{"compound": "MoNi", "space_group": "P4/mmm, No. 123", "method": "SevenNet-l3i5 (machine-learned potential)", "remark": "without LO-TO splitting", "maximum zone-center phonon frequency (no LO-TO splitting) [cm-1]": 256}
{"compound": "Be", "space_group": "P63/mmc, No. 194", "method": "DFT-PBEsol", "resistivity–mean free path product in the basal plane [10⁻¹⁶ Ω m²]": 17.08, "ρλ figure of merit for c-axis transport [10⁻¹⁶ Ω m²]": 23.28, "Hill-averaged Poisson ratio": 0.055, "polycrystalline longitudinal sound velocity [km s⁻¹]": 13.23, "transverse acoustic velocity vT in polycrystalline form [km s⁻¹]": 9.076, "θD from elastic constants [K]": 1480, "lab value": "Poisson's ratio = 0.05 (hexagonal), longitudinal speed of sound = 12.89 km/s (isotropic), transverse speed of sound = 8.88 km/s (isotropic), Debye temperature = 1440 K (compiled low-temperature limit)"}
{"compound": "W3MoGe3Si5", "space_group": "P4mm", "method": "PET-OMAD-S (machine-learned potential)", "incompressibility [GPa]": 199}
{"compound": "ScGa2PO7", "space_group": "Cm", "system": "+1.5% uniaxial strain along [010], other dimensions held", "method": "DFT (LDA)", "average nearest-neighbor distance ⟨dNN⟩ [angstrom]": 1.714, "d_min(P–first shell) [angstrom]": 1.522, "longest center-to-vertex distance in the P coordination polyhedron [angstrom]": 1.564}